Simulation summary

We ran r2SCAN on the (100) surface of Zr3NbC (space group C2/m) and found that its γ_surf is 1.90 J/m^2. We ran r2SCAN, intrinsic part, bands filled at 300 K on Ca5Ge3 (space group I4/mcm) and found that its unconventional spin Hall conductivity (r²SCAN, spin polarisation along the spin flow) is 2 ħ/e S/cm and its spin-Hall conductivity (SHC) at the r²SCAN level is 18 ħ/e S/cm. We ran r2SCAN+rVV10 on Sc2SiTe4 (space group C2/m) and found that its cell volume per atom is 28.7 Å³ per atom. We ran r2SCAN on the (101) surface of Ti4WIr3 (space group I4/mmm) and found that its γ_surf is 2.68 J/m^2. When La3GaO6 (space group Cmc2_1) is calculated with r2SCAN, the crystallographic density D_x is 6.12 g/cm3, the E_compound − E_competing phases is -6 meV per atom and the cohesive energy is 6.51 eV/atom. When Mg3SeS2 (space group P-3m1) (temperature: 300) is calculated with r2SCAN+rVV10, the c-axis lattice thermal conductivity at room temperature from the Boltzmann transport equation with r2SCAN is 5.69 W/m-K. When YNi4Cu8 (space group I4/mmm) is calculated with r2SCAN, the E_f is -0.09 eV/atom. When In8SbAs7 (space group F-43m) is calculated with r2SCAN (remark: without scattering by electrons), the κ_L along a at room temperature (BTE, r2SCAN) is 16.43 W/m-K, the b-axis κ_l at room temperature obtained by solving the BTE with the r²SCAN functional is 16.43 W/m-K, the c-axis lattice thermal conductivity at room temperature from the Boltzmann transport equation with r2SCAN is 16.43 W/m-K, the directionally averaged lattice thermal conductivity κ_l at room temperature for a monoisotopic composition (Peierls–Boltzmann equation, r2SCAN) is 16.47 W/m-K and the largest principal value of the r2SCAN BTE lattice thermal conductivity tensor at room temperature is 16.43 W/m-K. When the (10-10) surface of TaGeH (space group P-6m2) is calculated with r2SCAN, the γ_surf is 1.97 J/m^2. When the (110) surface of CuGeON (space group Pmc2_1) is calculated with r2SCAN+rVV10, the vacuum work function is 5.67 eV. When BaRu2O6 (space group P-31m) is calculated with r2SCAN, the cell volume per atom is 14.9 Å³ per atom. We ran r2SCAN on ZnInON (space group Pmc2_1) and found that its largest principal value of the r2SCAN BTE lattice thermal conductivity tensor at room temperature is 34.48 W/m-K. We ran r2SCAN on MgTiPt2 (space group Fm-3m) and found that its bulk modulus B is 171 GPa. We ran r2SCAN on TbCo4Ga (space group P6/mmm) and found that its modulus of rigidity (G) is 55 GPa and its Young modulus is 146 GPa. We ran r2SCAN on beta-MoB (space group Cmcm) and found that its ratio of the two largest principal plasma energies (smaller/larger) is 0.88, its solar absorptance α_s (flat surface) is 35 %, its light transmittance τ_v of a layer of thickness 10 nm under daylight illumination is 23.5 %, its −ε_1/ε_2 at 555 nm is 0.18, its reflectance at 555 nm is 56 % and its reflectance difference between polarizations at 555 nm is 13 points. We ran r2SCAN+rVV10 on MgZn2S3 (space group Cmc2_1) and found that its modulus of rigidity (G) is 28 GPa and its Young modulus is 75 GPa. When CaCu2V2O8 (space group P2_1/c) is calculated with r2SCAN+U, the crystallographic density D_x is 3.89 g/cm3 and the E_compound − E_competing phases is 17 meV per atom. When chalcopyrite-type zinc tin phosphide is calculated with Boltzmann equation in r2SCAN+rVV10, the wave-like tunneling fraction of the lattice thermal conductivity at room temperature from the Boltzmann transport equation with r2SCAN is 0.42 %, the ratio of maximum to minimum directional lattice thermal conductivity at room temperature from the Boltzmann transport equation with the r2SCAN functional is 1.03, the lowest directional κ_L at room temperature (r2SCAN, phonon BTE) is 39.90 W/m-K, the average phonon linewidth-to-frequency ratio at room temperature from the Boltzmann transport equation with r2SCAN is 0.34 % and the isotropic average of the lattice thermal conductivity tensor at room temperature (Boltzmann transport, r2SCAN meta-GGA) is 40.31 W/m-K. Experimentally, it has a thermal conductivity of 4.2 W/(m K) (polycrystal, 300 K, flash thermal diffusivity). We ran r2SCAN on Zr6ZnSb2 (space group P-62m) and found that its modulus of rigidity (G) is 65 GPa and its Young modulus is 165 GPa. When Be2GeSiP4 (space group I-4) (temperature: 600, bands: hse06, doping: 21) is calculated with Boltzmann transport at a constant relaxation time (r2SCAN's bands fitted to HSE06's, with spin-orbit coupling), the p-type Seebeck coefficient S (CRTA, p = 10²¹ cm⁻³, T = 600 K) is 83 uV/K, the inertial (conductivity) effective mass at 10²¹ holes/cm³ and 600 K is 0.47 m0, the Fermi surface complexity factor at a hole concentration of 10²¹ cm⁻³ and 600 K is 5.3, the maximum p-type power factor at 600 K (τ = 10 fs) is 45.7 μW/(cm K²), the best-axis power factor S²σ at optimal hole doping at 600 K for a relaxation time of 10 fs is 45.7 μW/(cm K²) and the p-type power factor anisotropy at 600 K (best-axis peak over worst-axis value at the same doping) is 1.0. We ran HSE06, intrinsic part, bands filled at 300 K on hexagonal WC (space group P-6m2) and found that its spin Hall conductivity σ_SH from the HSE06 hybrid functional is -46 ħ/e S/cm and its σ_SH (HSE06, spin ∥ spin current) is 272 ħ/e S/cm. When Ca4PdO6 (space group R-3c) is calculated with r2SCAN, the cell volume per atom is 12.6 Å³ per atom. When BiInTe (space group Pnma) is calculated with perturbation theory (r2SCAN), the high-frequency dielectric constant ε_∞ used in the AMSET calculation is 14.5. When LaPdSbO6 (space group P312) is calculated with r2SCAN, the bulk modulus B is 147 GPa.